Simulation summary

orthorhombic CuHfTiBi3 [Pmm2, #25], +6.75% shear strain between [001] and [100] by r2SCAN => computed bandgap 0.00 eV
MgZnO2 [R3m], +1.2% biaxial strain in the (0001) plane by PBE0 => computed minimum direct energy gap 4.040 eV; vs measured: MgZnO2 (alloy, P63mc): band gap = 4.5 eV (film)
γ-germanium telluride [Pnma, #62] by rev-vdW-DF2 => relative energy (rocksalt phase = 0) -2.28 meV/atom
cubic W2Pt [Fm-3m, #225], on the lattice of W2Ni by r2SCAN => lowest optical phonon frequency at Γ (imaginary shown as negative) 195.8 cm-1